Mg3TeSe2 in Cc was studied in DFT-r2SCAN, where its bulk modulus equals 45 GPa.

SmBi2O4Br in P4/mmm was studied in DFT-r2SCAN, where its bulk modulus equals 72 GPa.

Within DFT-r2SCAN, RbAuSn3 in I4mm is found to have a bulk modulus of 45 GPa.

GaSn2As in I-42d was studied in r²SCAN+rVV10, where its bulk modulus equals 53 GPa.

Ti6ZnSn in P-6m2 was studied in DFT-PBEsol, where its bulk modulus equals 123 GPa.

CsCl-type GdCd was studied in DFT-r2SCAN, where its bulk modulus equals 57 GPa.

Within r²SCAN+rVV10, Sc5CuIn3 in P63/mcm is found to have a bulk modulus of 75 GPa.

Within r²SCAN+U, BaSiF6 in R-3m is found to have a bulk modulus of 62 GPa.

Y8MnSc23O48 in P1 was studied in DFT-r2SCAN, where its bulk modulus equals 173 GPa.

Within r²SCAN+U, ilmenite-type MgGeO3 is found to have a bulk modulus of 188 GPa. When it is measured, the bulk modulus is 187 GPa (ilmenite).

Within r²SCAN+rVV10, Ba4Bi3 in I-43d is found to have a bulk modulus of 28 GPa.

Within r²SCAN+rVV10, Tm2(CN2)3 in C2/m is found to have a bulk modulus of 123 GPa.

TeSe in P1 was studied in r²SCAN+rVV10, where its bulk modulus equals 23 GPa.

Within DFT-r2SCAN, NbMoN2 in Pmmn is found to have a bulk modulus of 347 GPa.

Nb6Co7 mu phase was studied in DFT-r2SCAN, where its bulk modulus equals 201 GPa.

Zr4MoC5 in R-3m was studied in DFT-r2SCAN, where its bulk modulus equals 252 GPa.

Ag8Hg16In7MoSe32 in P1 was studied in r²SCAN+rVV10, where its bulk modulus equals 42 GPa.

Within DFT-r2SCAN, MgZn2Te3 in Cc is found to have a bulk modulus of 45 GPa.

Within DFT-r2SCAN, NaMo6Se8 in R-3 is found to have a bulk modulus of 43 GPa.

Within DFT (LDA), Pt13B2 in P-1 is found to have a bulk modulus of 248 GPa.

Mn3N in P6322 was studied in r²SCAN+rVV10, where its bulk modulus equals 98 GPa.

Within r²SCAN+D4, Y3C in C2/m is found to have a bulk modulus of 54 GPa.

ScTiN2 in P4/mmm was studied in DFT-r2SCAN, where its bulk modulus equals 251 GPa.

Y2C2S in C2/c was studied in DFT-r2SCAN, where its bulk modulus equals 96 GPa.

Within DFT-r2SCAN, Li5Bi in R-3m is found to have a bulk modulus of 21 GPa.

Within DFT-r2SCAN, spinel ZnIn2O4 in Fd-3m is found to have a bulk modulus of 157 GPa.

Zn3Te2Se in Cc was studied in r²SCAN+rVV10, where its bulk modulus equals 57 GPa.

CaV4O9 in P4/n was studied in DFT-r2SCAN, where its bulk modulus equals 66 GPa.

Within r²SCAN+rVV10, Ba2CaAs2 in P21/c is found to have a bulk modulus of 33 GPa.

Within r²SCAN+rVV10, BaHfSe3 in P-1 is found to have a bulk modulus of 39 GPa.

Within DFT-r2SCAN, TiCu3Al in P21/m is found to have a bulk modulus of 137 GPa.

Ag2MgSnTe4 in I-42m was studied in r²SCAN+rVV10, where its bulk modulus equals 43 GPa.